{"formula": "demicheleite-(Br) (bismuth sulfobromide)", "case": "+1.2% uniaxial strain along [010]", "xc": "PET-OMat-S+D3(BJ) (machine-learned potential)", "volume per atom [Å³/atom]": 26.9, "experiment": "unstrained BiSBr (Pnma): volume 26.00 Å³/atom (diffraction)"}
{"formula": "strontium phosphide (SrP2)", "sg": "I4/mmm", "xc": "PET-OMAD-S (machine-learned potential)", "volume per atom [Å³/atom]": 23.9}